First-principles data

Crystal; Symmetry; System; Method; Remark; top zone-centre optical mode [1/cm]; measured
NbO; Pm-3m; -; PBEsol; without LO-TO splitting; 511; -
Y2ZnIn3; Cm; -; SevenNet-0 (machine-learned potential); without LO-TO splitting; 161; -
Y6Ge3Se2S; C2/m; biaxially strained by +1.5% in the (001) plane; PBEsol; without LO-TO splitting; 220; -
NiGe; P63/mmc; -; PET-OMat-S (machine-learned potential); without LO-TO splitting; 303; -
CaO; -; [110]–[001] shear strain: +5.4%; PBEsol; without LO-TO splitting; 274; unstrained CaO (Fm-3m): highest zone-centre phonon 295 cm⁻¹ (infrared dielectric response)
monoclinic Ga2O3; -; biaxially strained by -1% in the (001) plane; PBEsol; without LO-TO splitting; 740; unstrained Ga2O3 (β, C2/m): highest zone-centre phonon 763 cm⁻¹ (298 K, Ag(10), highest Raman-active mode)
WGeSi; I4mm; -; HSE06; without LO-TO splitting; 392; -
InAl2GaAsSb3; Pm; -; PET-MAD-S 1.6 (machine-learned potential); without LO-TO splitting; 327; -